DFT results

With LDA, we obtain for YIrC (P4/mmm) an average volume per atom of 15.8 Å3/atom.
Calculations on Li2Ca2(CO3)3 (No. 146) with r2SCAN yield an average volume per atom of 11.3 Å3/atom.
With r2SCAN, we obtain for NaSCN (Pnma) an average volume per atom of 18.8 Å3/atom. As measured, it has a volume of 19.36 Å³/atom (diffraction).
Calculations on CaY2C6 (calcium yttrium carbide) (No. 139) with PBEsol yield an average volume per atom of 13.9 Å3/atom.
Calculations on BaMgF4 (barium magnesium fluoride) (No. 36) with r2SCAN+rVV10 yield an average volume per atom of 14.2 Å3/atom. As measured, it has a volume of 14.50 Å³/atom (200 K, diffraction).
Calculations on Cs2ScBrF4 (No. 123) with r2SCAN+rVV10 yield an average volume per atom of 22.6 Å3/atom.
With r2SCAN, we obtain for TiGaAl intermetallic (No. 141) an average volume per atom of 15.4 Å3/atom.
With r2SCAN, we obtain for CaFeZnAs2 (calcium iron zinc arsenide) (No. 14) an average volume per atom of 20.3 Å3/atom.
With PBEsol, we obtain for HfRh2Pd intermetallic (No. 123) an average volume per atom of 15.0 Å3/atom.
Calculations on LiDyPdBi (F-43m) with r2SCAN yield an average volume per atom of 20.3 Å3/atom.
Calculations on HgAsS3 (No. 2) with r2SCAN+rVV10 yield an average volume per atom of 23.5 Å3/atom.
Calculations on ScZrPS (No. 160) with r2SCAN yield an average volume per atom of 18.4 Å3/atom.